Computed values

## Rb2BiMoO4(PO4) (space group Ibca)
r2SCAN results
computed E$_{g}$ (direct): 4.05 eV
computed electronic band gap E$_{g}$ with SOC included: 3.61 eV

## MgZn4Se5 (space group P3m1)
HSE06 results
computed E$_{g}$ (direct): 2.52 eV
computed electronic band gap E$_{g}$ with SOC included: 2.37 eV
computed lowest direct energy gap with spin–orbit effects: 2.37 eV

## NaCa$_{2}$VF$_{8}$ (space group Cmmm)
HSE06 results
computed E$_{g}$ (direct): 3.63 eV

## SnGe$_{2}$S$_{6}$ (space group C2/c)
HSE06 results
computed E$_{g}$ (direct): 2.87 eV
computed electronic band gap E$_{g}$ with SOC included: 2.81 eV
computed lowest direct energy gap with spin–orbit effects: 2.86 eV

## Sr2MgSi2O7 (space group P21/c)
HSE06 results
computed E$_{g}$ (direct): 6.32 eV
computed electronic band gap E$_{g}$ with SOC included: 6.32 eV
experiment: Sr2MgSi2O7 (P-421m): optical gap = 7.29 eV (powder, 10 K, host exciton peak in synchrotron VUV excitation spectrum)

## C$_{16}$H$_{12}$Cl$_{2}$CoN$_{8}$ (space group P-1)
HSE06 results
computed E$_{g}$ (direct): 3.64 eV

## BaSF$_{6}$ (space group C2)
r2SCAN results
computed E$_{g}$ (direct): 4.93 eV

## Fe$_{4}$O$_{5}$F$_{3}$ (space group P-1)
HSE06 results
computed E$_{g}$ (direct): 1.47 eV